Calculated properties

Compound & Space group & System & Functional & Remark & Result & lab value \\
\hline
Ag4Bi3SbO4S4 & I4mm & - & OFR2 & doubtful: it includes the strain energy of another functional's geometry & formation energy -0.69 eV per atom & - \\
orthorhombic SnVS$_{4}$ & Pmn2$_{1}$ & two-dimensional crystal, 1-layer slab & rVV10 & - & magnetic moment 0.12 μB per atom & - \\
AcCN2F & P21/m & (010) surface, 12.3 Å film & r2SCAN meta-GGA & - & electron affinity 0.81 eV & - \\
hexagonal Ag$_{2}$Mg$_{3}$Sr & P6/mmm & - & r2SCAN meta-GGA & - & lattice constant a 6.047 Å; lattice constant c 4.579 Å & - \\
hexagonal WTaC$_{2}$ (11$\bar{2}$0) & P$\bar{6}$m2 & slab thickness = 4.4 Å & HSE06 hybrid DFT & doubtful: it includes the strain energy of another functional's geometry & surface energy 3.50 J/m² & - \\
tetragonal Al$_{4}$NiPtIr$_{2}$ (110) & P4mm & slab thickness = 8.3 Å & r²SCAN+rVV10 & doubtful & density of states within about 0.2 eV of the Fermi level 0.397 states/eV per atom & - \\
monoclinic Hf$_{3}$S$_{2}$SeTe$_{3}$ & Cm & Ta incorporated on the Hf sublattice (Ta$_\text{Hf}$) (next to 2 S, 1 Se and 3 Te), 1 of 9 replaced & rVV10 & - & density of states within about 0.4 eV of the Fermi level 0.300 states/eV per atom & - \\
rutile TiO2 & P42/mnm & - & HSE06 hybrid DFT & - & elastic constant C44 132.5 GPa; Poisson's ratio (Hill average) 0.277; longitudinal speed of sound in a polycrystal 9.775 km/s; transverse speed of sound in a polycrystal 5.431 km/s; elastic Debye temperature 827.7 K & C44 = 124 GPa, Poisson's ratio = 0.27 (rutile, isotropic average), longitudinal speed of sound = 9.27 km/s (rutile, polycrystal), transverse speed of sound = 5.14 km/s (Voigt-Reuss-Hill average of measured elastic constants), Debye temperature = 760 K (rutile) \\